With DFT-r2SCAN, we obtain for anatase hafnium oxide (+2% uniaxial strain parallel to [001]) a unit-cell parameter a of 3.955 Å, a c of 10.68 Å, a density of 8.367 g/cm³, a mean NN distance of 2.048 Å, a minimum first-shell coordination distance d_min of Hf of 2.048 Å and a d_max from Hf to its first coordination shell of 2.139 Å. Measurements on unstrained HfO2 (phase not stated) find a density of 10.2 g/cm³.
Calculations on trigonal magnesium oxide in P3m1, #156 with DFT-r2SCAN yield a unit-cell parameter a of 3.256 Å, a c of 15.49 Å, a density of 2.824 g/cm³, a mean NN distance of 1.973 Å, a minimum first-shell coordination distance d_min of O of 1.970 Å and a d_max from O to its first coordination shell of 1.995 Å. In the lab, MgO (periclase, Fm-3m) shows a density of 3.6 g/cm³ (298 K).
Calculations on HgGaAlS3Se in P1 (-1% biaxial strain in the (010) plane) with DFT-r2SCAN yield a unit-cell parameter a of 5.566 Å, a lattice parameter b of 5.726 Å, a c of 6.413 Å, a density of 4.799 g/cm³, a mean NN distance of 2.324 Å and a minimum first-shell coordination distance d_min of Hg of 2.559 Å.
With DFT-HSE06, we obtain for InAl3As2Sb2 in R3m (at 1.5 GPa) a unit-cell parameter a of 4.232 Å, a c of 41.51 Å, a density of 4.559 g/cm³, a mean NN distance of 2.551 Å, a minimum first-shell coordination distance d_min of As of 2.436 Å and a d_max from As to its first coordination shell of 2.634 Å.
Calculations on ReB2-type ruthenium diboride (+1% uniaxial strain parallel to [0001]) with DFT-r2SCAN yield a unit-cell parameter a of 2.904 Å, a c of 7.318 Å, a density of 7.622 g/cm³, a mean NN distance of 1.965 Å, a minimum first-shell coordination distance d_min of Ru of 2.211 Å and a d_max from Ru to its first coordination shell of 2.216 Å. In the lab, unstrained RuB2 (Pmmn) shows a density of 7.567 g/cm³ (X-ray).
With DFT-PBEsol, we obtain for monoclinic Ag3Zn2 in C2/m, #12 a unit-cell parameter a of 4.604 Å, a lattice parameter b of 14.75 Å, a c of 2.968 Å, a density of 9.750 g/cm³, a mean NN distance of 2.698 Å and an average distance from Ag to its 12 nearest neighbors of 2.819 Å.
With DFT-r2SCAN, we obtain for orthorhombic TaNb3V4Al4 in Pmm2, #25 (+1% (001) biaxial strain) a unit-cell parameter a of 4.983 Å, a lattice parameter b of 5.182 Å, a c of 7.297 Å, a density of 6.799 g/cm³, a mean NN distance of 2.665 Å and a minimum first-shell coordination distance d_min of Al of 2.559 Å.
With DFT-r2SCAN, we obtain for trigonal Ga2NAs in P3m1, #156 (+0.5% (0001) biaxial strain) a unit-cell parameter a of 3.602 Å, a c of 5.986 Å, a density of 5.638 g/cm³, a mean NN distance of 2.095 Å, a minimum first-shell coordination distance d_min of As of 2.338 Å and a d_max from As to its first coordination shell of 2.451 Å.
With DFT-r2SCAN, we obtain for hexagonal ordered ZrSb0.5P0.5 in P6_3/mmc, #194 a unit-cell parameter a of 3.844 Å, a c of 13.32 Å, a density of 6.532 g/cm³ and a mean NN distance of 2.696 Å.
With r2SCAN+D3(BJ), we obtain for trigonal Zr2Pt2Se7Te in P3m1, #156 (+1% uniaxial strain parallel to [1-100]) a unit-cell parameter a of 3.816 Å, a c of 23.00 Å, a density of 7.219 g/cm³, a mean NN distance of 2.622 Å, a minimum first-shell coordination distance d_min of Zr of 2.688 Å and a d_max from Zr to its first coordination shell of 2.707 Å.
With DFT-HSE06, we obtain for rhombohedral indium oxide a unit-cell parameter a of 5.492 Å, a c of 14.56 Å, a density of 7.270 g/cm³, a mean NN distance of 2.125 Å and an average distance from In to its 6 nearest neighbors of 2.190 Å. In the lab, In2O3 (R-3c) shows a = 5.487, c = 14.51 Å (diffraction) and a density of 7.311 g/cm³ (hexagonal).
Calculations on rock-salt HfN in Fm-3m (-2.4% uniaxial strain along [111]) with DFT-r2SCAN yield a unit-cell parameter a of 4.512 Å, a density of 13.93 g/cm³, a mean NN distance of 2.256 Å, a minimum first-shell coordination distance d_min of Hf of 2.256 Å, a d_max from Hf to its first coordination shell of 2.256 Å and an average strain perpendicular to the loading direction of 0.732 %. As measured, unstrained HfN (Fm-3m) has a density of 14.1 g/cm³. As measured, unstrained HfN (NaCl type, Fm-3m) has a = 4.51 Å (powder, 302 K, X-ray diffraction).
Calculations on tetragonal BaMgBiF in P4/nmm, #129 with DFT-r2SCAN yield a unit-cell parameter a of 4.667 Å, a c of 9.898 Å, a density of 6.003 g/cm³ and a mean NN distance of 2.818 Å. When BaMgBiF (P4/nmm) is measured, a = 4.636, c = 9.86 Å (LaOAgS-type (1111) tetragonal, 293 K, powder XRD).
Calculations on hexagonal mercuric oxide with r2SCAN+D3(BJ) yield a unit-cell parameter a of 3.588 Å, a c of 8.761 Å, a density of 11.05 g/cm³ and a mean NN distance of 2.037 Å. In the lab, it shows a = 3.577, c = 8.681 Å (diffraction) and a density of 11.14 g/cm³ (trigonal).
With DFT-r2SCAN, we obtain for Ba2AgCuTe2F2 in P-4m2 (at 3 GPa) a unit-cell parameter a of 4.454 Å, a c of 9.191 Å, a density of 6.734 g/cm³, a mean NN distance of 2.697 Å, a minimum first-shell coordination distance d_min of Cu of 2.761 Å and a d_max from Cu to its first coordination shell of 2.761 Å.
Calculations on tetragonal ordered InAs0.8Sb0.2 in I-4, #82 with DFT-r2SCAN yield a unit-cell parameter a of 9.795 Å, a c of 6.199 Å, a density of 5.559 g/cm³, a mean NN distance of 2.664 Å, a minimum first-shell coordination distance d_min of Sb of 2.809 Å and a d_max from Sb to its first coordination shell of 2.809 Å.
Calculations on monoclinic In2AlP2As in Cm, #8 with DFT-r2SCAN yield a unit-cell parameter a of 13.65 Å, a lattice parameter b of 4.108 Å, a c of 5.825 Å, a density of 4.418 g/cm³, a mean NN distance of 2.450 Å and a conventional unit cell angle β of 115.1 deg.
With DFT-HSE06, we obtain for pyrite-type zinc peroxide a unit-cell parameter a of 4.885 Å, a density of 5.548 g/cm³, a mean NN distance of 1.670 Å and an average distance from Zn to its 6 nearest neighbors of 2.109 Å. Experimentally, it has a = 4.871 Å (cubic, X-ray diffraction) and a density of 5.5 g/cm³ (298 K).
Calculations on Li2HfCl6 in R-3 with HSE06+D3 yield a unit-cell parameter a of 6.312 Å, a c of 17.98 Å, a density of 3.252 g/cm³, a mean NN distance of 2.468 Å, a minimum first-shell coordination distance d_min of Cl of 2.443 Å and a d_max from Cl to its first coordination shell of 2.557 Å.
With DFT-r2SCAN, we obtain for monoclinic Na3Ag2AuF6 in C2/m, #12 a unit-cell parameter a of 5.616 Å, a lattice parameter b of 9.709 Å, a c of 6.821 Å, a density of 5.525 g/cm³, a mean NN distance of 2.090 Å and a conventional unit cell angle β of 105.7 deg.
With DFT-PBEsol, we obtain for orthorhombic La4Cu3Ge in Pmm2, #25 (+2.4% (001) biaxial strain) a unit-cell parameter a of 4.248 Å, a lattice parameter b of 4.394 Å, a c of 10.40 Å, a density of 7.002 g/cm³, a mean NN distance of 2.769 Å and a minimum first-shell coordination distance d_min of La of 2.958 Å.
With DFT-r2SCAN, we obtain for tetragonal ordered MgS0.5Te0.5 in I-42d, #122 a unit-cell parameter a of 6.066 Å, a c of 11.99 Å, a density of 3.135 g/cm³, a mean NN distance of 2.549 Å, a minimum first-shell coordination distance d_min of Te of 2.778 Å and a d_max from Te to its first coordination shell of 2.778 Å.
Calculations on CdN6 in C2 (-1.2% uniaxial strain along [100]) with DFT-r2SCAN yield a unit-cell parameter a of 13.77 Å, a lattice parameter b of 5.427 Å, a c of 5.436 Å, a density of 3.282 g/cm³, a mean NN distance of 1.314 Å and a minimum first-shell coordination distance d_min of N of 1.144 Å. When unstrained CdN6 (Pbca) is measured, the density is 3.24 g/cm³.
With r2SCAN+D3(BJ), we obtain for 4H-tin disulfide (-1.2% uniaxial strain parallel to [11-20]) a unit-cell parameter a of 3.655 Å, a c of 11.94 Å, a density of 4.428 g/cm³, a mean NN distance of 2.558 Å, a minimum first-shell coordination distance d_min of S of 2.558 Å and a d_max from S to its first coordination shell of 2.576 Å. In experiments on unstrained SnS2 (berndtite, P-3m1), the density is 4.5 g/cm³ (synthetic). In experiments on unstrained SnS2 (berndtite-4H, P63mc), a = 3.65, c = 11.8 Å.
With DFT-r2SCAN, we obtain for orthorhombic MoCoRh5Ga in Pmmm, #47 a unit-cell parameter a of 3.728 Å, a lattice parameter b of 5.332 Å, a c of 5.413 Å, a density of 11.41 g/cm³ and a mean NN distance of 2.644 Å.
Calculations on triclinic Li2InAlSeS3 in P1, #1 (+0.8% (001) biaxial strain) with DFT-HSE06 yield a unit-cell parameter a of 5.726 Å, a lattice parameter b of 5.784 Å, a c of 6.704 Å, a density of 3.092 g/cm³, a mean NN distance of 2.352 Å and a minimum first-shell coordination distance d_min of Li of 2.436 Å.
With HSE06+D3, we obtain for trigonal TeP2O6F2 in P-3, #147 (+0.5% (0001) biaxial strain) a unit-cell parameter a of 5.239 Å, a c of 6.770 Å, a density of 3.338 g/cm³, a mean NN distance of 1.574 Å, a minimum first-shell coordination distance d_min of Te of 2.135 Å and a d_max from Te to its first coordination shell of 2.135 Å.
With DFT-r2SCAN, we obtain for hexagonal ordered Mg0.5Zn0.5O in P-6m2, #187 (+0.8% uniaxial strain parallel to [1-100]) a unit-cell parameter a of 3.488 Å, a c of 4.269 Å, a density of 4.519 g/cm³, a mean NN distance of 2.007 Å, a minimum first-shell coordination distance d_min of Mg of 2.007 Å and a d_max from Mg to its first coordination shell of 2.135 Å.
Calculations on β-cristobalite SiO2 in I-42d with DFT-r2SCAN yield a unit-cell parameter a of 4.963 Å, a c of 7.325 Å, a density of 2.212 g/cm³, a mean NN distance of 1.613 Å, a minimum first-shell coordination distance d_min of Si of 1.613 Å and a d_max from Si to its first coordination shell of 1.613 Å. Experiment gives SiO2 (I-42d) a = 5.07, c = 7.17 Å (β-cristobalite). Experiment gives SiO2 (amorphous, fused quartz fiber) a density of 2.2 g/cm³.
With DFT-r2SCAN, we obtain for monoclinic BaSrSc2Te6 in Cm, #8 a unit-cell parameter a of 15.81 Å, a lattice parameter b of 5.815 Å, a c of 8.445 Å, a density of 4.737 g/cm³, a mean NN distance of 2.937 Å and a conventional unit cell angle β of 102.7 deg.
With DFT-r2SCAN, we obtain for rhombohedral ordered MgSe0.5Te0.5 in R-3m, #166 (at a pressure of 2 GPa) a unit-cell parameter a of 3.993 Å, a c of 19.58 Å, a density of 4.701 g/cm³, a mean NN distance of 2.794 Å, a minimum first-shell coordination distance d_min of Te of 2.890 Å and a d_max from Te to its first coordination shell of 2.890 Å.
Calculations on Rb2CaCl2I2 in I4/mmm (at 3 GPa) with DFT-r2SCAN yield a unit-cell parameter a of 5.187 Å, a c of 17.57 Å, a density of 3.763 g/cm³, a mean NN distance of 2.968 Å, a minimum first-shell coordination distance d_min of Ca of 2.594 Å and a d_max from Ca to its first coordination shell of 2.594 Å.